We ran DFT-r2SCAN on NiRhSi₂ [Pmn2₁] and found that its magnetic moment is 0.00 μB/atom.
We ran DFT-r2SCAN on RaZn₂Si₂ [I4/mmm] and found that its magnetic moment is 0.00 μB/atom.
We ran DFT-HSE06 on Cs₂Mn₂CrSe₄ [Ibam] and found that its magnetic moment is 0.00 μB/atom.
We ran r²SCAN+rVV10 on Ba₂BiH [Pnma] and found that its magnetic moment is 0.00 μB/atom.
We ran r²SCAN+U on La₂NiMnO₆ [P2₁/c] and found that its magnetic moment is 0.50 μB/atom. Experiment gives La2NiMnO6 (P21/c) a saturation moment per atom of 0.424 μB (polycrystal, magnetisation at 5 K and 5 T).
We ran DFT-PBE on Co₂AsO₆ [P4₂/mnm] and found that its magnetic moment is 0.12 μB/atom.
When Na2SiO3 [Cmc21] is calculated with r²SCAN0, the magnetic moment is 0.00 μB/atom.
We ran DFT-PBE on Hg₂CrMoF₆ [I4/mmm] and found that its magnetic moment is 0.00 μB/atom.